Calculated properties

* MoW2S9 in Cmmm: PBEsol longest distance from W to its first shell of neighbours 2.334 Å
* TiFeO4 in C222, +1.5% uniaxial strain along [110]: PBEsol longest distance from Ti to its first shell of neighbours 1.981 Å, mean transverse strain -0.574 %
* orthorhombic Ta2LiNaO6 in #65: SevenNet-l3i5 (machine-learned potential) lowest optical phonon at the zone centre (negative if imaginary) -192.2 cm⁻¹
* orthorhombic Hf2BiKO6 in #38, +0.75% biaxial strain in the (100) plane: PBEsol hole mass (harmonic mean over directions) 1.742 m_e, energy relative to the unstrained cell 1.201 meV/atom, mean in-plane stress, positive in tension 2.076 GPa
* germanium selenide, nanosheet, +0.75% biaxial strain in its plane: HSEsol electron affinity 4.21 eV
* InS, sheet, +1.6% uniaxial strain in its plane, at right angles to a shortest lattice vector, other dimensions held: r²SCAN+D4 electron affinity 4.58 eV
* cubic PdRb2F6 in #225, -3% biaxial strain in the (001) plane: SevenNet-l3i5 (machine-learned potential) volume 18.1 Å³ per atom [observed: unstrained PdRb2F6 (Fm-3m): volume 17.48 Å³/atom (diffraction)]
* trigonal ordered GaP0.5As0.5 in #156, +1.5% biaxial strain in the (0001) plane: HSE06@PBE calculated band gap 1.57 eV [observed: unstrained GaP0.5As0.5 (alloy, F-43m): band gap 2.0 eV (300 K)]
* monoclinic silver indium tungstate in #13: r²SCAN shortest distance from W to its first shell of neighbours 1.745 Å, longest distance from W to its first shell of neighbours 2.210 Å
* monoclinic Ni3PdGe4 in #6, at 6 GPa: PBE lattice constant a 5.444 Å, lattice constant b 3.472 Å, lattice constant c 5.880 Å, density 8.561 g/cm³, mean distance to the nearest neighbour 2.372 Å, shortest distance from Ni to its first shell of neighbours 2.307 Å
* trigonal Al2GaP2Sb in #156, on the lattice of GaAl2P2As: PBE (remark: doubtful: the gap is so narrow that the bands may be crossed or inverted) calculated band gap 0.10 eV
* tetragonal ordered Ge0.75Si0.25 in #115: PBE calculated smallest direct gap 0.661 eV
* rhombohedral ordered CdS0.5Se0.5 in #160, +1.8% shear strain between [11-20] and [0001]: Stillinger-Weber (force field) energy relative to the unstrained cell 0.888 meV/atom, shear stress 0.605 GPa
* tetragonal Ni3Co4Mn in #115, +1% uniaxial strain along [001]: PBEsol density of states within about 0.2 eV of the Fermi level 1.112 states/eV per atom, spin polarisation near the Fermi level -47.31 %, largest spin moment on one atom 2.931 μB
* tetragonal Ti2CaBaO6 in #123, on the lattice of BaSrTi2O6: r²SCAN calculated band gap 2.20 eV
* SnZn3S4 in P4/mmm: rVV10 density of states within about 0.2 eV of the Fermi level 0.164 states/eV per atom